DFT results

Formula; Space group; System; Method; Result; measured
Li; Fm-3m; +1.2% biaxial strain in the (110) plane; optB86b-vdW; mean atomic volume 20.9 Å3/atom; unstrained Li (Fm-3m): volume 21.35 Å³/atom (diffraction)
AlGa3P4; P-43m, No. 215; -; DFT (PBEsol); formation energy -0.44 eV per atom; -
rock-salt LiBr; -; at p = 10 GPa; DFT (PBEsol); bulk modulus K 69 GPa; LiBr (Fm-3m) at ambient pressure: bulk modulus 24.1 GPa (ultrasonic)
alpha-LiFeO2-type LiInO2; -; -; DFT (PBEsol); calculated energy band gap 1.95 eV; optical gap 4.0 eV (from a Tauc plot, at an unstated temperature, by diffuse reflectance, on a powder)
SiGe; P-3m1, No. 164; +3.6% axial strain in the [0001] direction; MACE-MPA-0 (machine-learned potential); mean atomic volume 22.4 Å3/atom; -
RuTi; Pm-3m, No. 221; fixed RuAl cell; r2SCAN meta-GGA; bulk resistivity at room temperature 4.0 micro-ohm cm; -
Mg2TiSnO6; R3, No. 146; -; DFT (PBEsol); ε(0) 14.8; -
BaMg2P2; P-3m1, No. 164; -; DFT (PBEsol); bulk modulus K 55 GPa; -